Computed values

LaAlO₃ (space group Imma, #74); r²SCAN; optical dielectric constant: 4.40; wavenumber of the lowest optical phonon at the Γ point: 15 cm^-1; maximum zone-center phonon frequency with LO-TO splitting: 767 cm^-1; vs lab value: LaAlO3 (phase not stated): electronic permittivity 4
LiNiO₂ (space group P2₁/c, #14); r2SCAN+U; E_f: -1.5 eV per atom; vs lab value: LiNiO2 (R-3m): formation enthalpy -593.2 kJ/mol (powder, 298 K, high-temperature oxide melt drop solution calorimetry)
Y₄SiAs₂Br (space group I4/mmm, #139); r²SCAN; mass per unit volume: 5.14 g cm⁻³; formation energy with respect to competing phases: 34 meV atom⁻¹; electronic DOS g(EF): 0.22 per eV per atom
SnCl₂ (space group P-3m1, #164); the Bethe-Salpeter equation (on r2SCAN's bands); BSE binding energy of the lowest singlet exciton: 0.336 eV; E(first bright exciton) − E(S1): 0.000 meV; total oscillator strength of the lowest bright exciton: 0.15 per nm³; ΔEST: 568.2 meV
Hf₃InN (space group Cmcm, #63); r2SCAN+rVV10; total magnetic moment per atom: 0.0 μB/atom
GeCl₄ (space group I-43m, #217); HSE06; calculated band gap Eg: 5.7 eV
SrInSn₂ (space group I4/mcm, #140); r2SCAN+rVV10; bandwidth of hyperbolic dispersion: 0.00 eV; CIELAB chroma: 1; perceptual lightness L*: 86; a*: 1; color coordinate b*: 1; smallest principal plasma frequency ħω_p: 3.31 eV
Sc₂ZrO₅ (space group P-1, #2); LDA (remark: without LO-TO splitting); highest Γ-point phonon frequency: 715 cm^-1